{"formula": "tetragonal zinc indium selenide", "sg": "I-4", "case": "(001) in-plane biaxial strain of +2%", "xc": "DFT (PBE)", "remark": "without LO-TO splitting", "highest Γ-point phonon frequency [cm^-1]": 196}
{"formula": "rock-salt germanium monosulfide", "sg": "Fm-3m", "case": "pressure: 15 GPa", "xc": "DFT (PBEsol)", "mean atomic volume [Å³/atom]": 16.3, "measured": "GeS (Pnma) at ambient pressure: volume = 20.48 Å³/atom (diffraction)"}
{"formula": "tetragonal Re2AgGa", "sg": "P4/mmm", "xc": "r2SCAN meta-GGA", "density of electronic states g(E) within roughly 0.2 eV on either side of the Fermi level [states/eV per atom]": 0.848, "average vF [10⁵ m/s]": 4.562}
{"formula": "orthorhombic ordered Ta0.5Nb0.5WO4", "sg": "Cmm2", "case": "(010) in-plane biaxial strain of -1%", "xc": "PET-OMat-S (machine-learned potential)", "remark": "doubtful: it relaxed to a cell whose proportions differ from the given one's by over 8%", "mean atomic volume [Å³/atom]": 12.4}
{"formula": "monoclinic IrNi7Si8", "sg": "Cm", "case": "pressure: 6 GPa", "xc": "DFT (PBEsol)", "maximum first-shell Si–neighbour separation r_max [Å]": 2.684, "relative change in volume ΔV/V0 [%]": -2.902}
{"formula": "tetragonal PbCaTiSnO6", "sg": "I-4", "xc": "revPBE", "CBM effective mass [mₑ]": 0.58}
{"formula": "orthorhombic Ca3LaTaAl3O12", "sg": "Amm2", "xc": "MACE-MPA-0 (machine-learned potential)", "mean atomic volume [Å³/atom]": 11.4}
{"formula": "hexagonal Fe2Pb", "sg": "P6_3/mmc", "xc": "DFT (PBE)", "density of electronic states g(E) within roughly 0.2 eV on either side of the Fermi level [states/eV per atom]": 0.932, "spin polarisation near the Fermi level [%]": -62.77, "maximum atom-resolved spin moment [Bohr magnetons]": 2.624}
{"formula": "NiCu", "sg": "Pm-3m", "xc": "r2SCAN meta-GGA", "average vF [10⁵ m/s]": 2.256, "maximum atom-resolved spin moment [Bohr magnetons]": 0.270}
{"formula": "NiAs-type titanium arsenide", "case": "(0001) in-plane biaxial strain of -0.8%", "xc": "r2SCAN meta-GGA", "density of electronic states g(E) within roughly 0.2 eV on either side of the Fermi level [states/eV per atom]": 0.761, "average vF [10⁵ m/s]": 3.178, "energy difference ΔE with respect to the unstrained lattice [meV/atom]": 1.066, "mean in-plane stress σ∥ (positive = tensile) [GPa]": -1.294}
{"formula": "ZnSiN2", "sg": "P3m1", "xc": "RPBE", "calculated band gap Eg [eV]": 0.70}
{"formula": "monoclinic K3HoV2Se8", "sg": "P2_1", "xc": "DFT (PBE)", "formation energy [eV atom⁻¹]": -1.36}
{"formula": "cubic copper cobalt sulfide", "sg": "Fd-3m", "xc": "DFT (PBE)", "density of electronic states g(E) within roughly 0.4 eV on either side of the Fermi level [states/eV per atom]": 0.457}
{"formula": "monoclinic VZr2S2Se4", "sg": "C2/m", "xc": "PBE+D3(BJ)", "formation energy [eV atom⁻¹]": -1.16}
{"formula": "rhombohedral PbSb2Te4", "sg": "R-3m", "xc": "HSEsol", "calculated band gap Eg [eV]": 0.39}
{"formula": "orthorhombic Ru2CoNiAl4", "sg": "Cmmm", "xc": "r2SCAN meta-GGA", "lattice parameter along the a axis [Å]": 5.896, "b-axis lattice constant [Å]": 11.48, "cell length c [Å]": 2.945, "volumetric mass density [g cm⁻³]": 7.123, "average nearest-neighbor distance ⟨dNN⟩ [Å]": 2.516, "shortest Al–X distance (X in the first shell) [Å]": 2.504}
{"formula": "orthorhombic ordered Sn0.25Si0.75O2", "sg": "Pmm2", "case": "under uniaxial strain of +2% in the [001] direction", "xc": "DFT (PBE)", "CBM effective mass [mₑ]": 0.32}
{"formula": "YNbO4", "sg": "P-4m2", "xc": "vdW-DF", "reciprocal of the direction-averaged inverse hole effective mass [mₑ]": 1.423}
{"formula": "orthorhombic BaPbZr2O6", "sg": "Pmm2", "xc": "PBE+U", "mean atomic volume [Å³/atom]": 15.1}
{"formula": "orthorhombic PdCuSn8", "sg": "C222", "xc": "AM05", "formation energy [eV atom⁻¹]": -0.16}
{"formula": "orthorhombic SrPbTi2O6", "sg": "Pmm2", "case": "in the BaPbTi2O6 lattice", "xc": "DFT (PBEsol)", "average nearest-neighbor distance ⟨dNN⟩ [Å]": 2.023, "mean distance d_avg of the 12 nearest atoms from the Sr site [Å]": 2.799}
{"formula": "monoclinic HfNbV2O8", "sg": "C2/m", "case": "magnetic ordering: ferromagnetic", "xc": "MS2", "maximum atom-resolved spin moment [Bohr magnetons]": 1.465}
{"formula": "rhombohedral GaSbP6", "sg": "R3m", "case": "(0001) in-plane biaxial strain of +1%", "xc": "DFT (PBEsol)", "lattice strain Δd/d0 of the (0001) planes [%]": -1.185}
{"formula": "tetragonal SrAl2Te4", "sg": "I422", "case": "in the BaAl2Te4 lattice", "xc": "PET-OMat-S (machine-learned potential)", "bulk elastic modulus [GPa]": 16}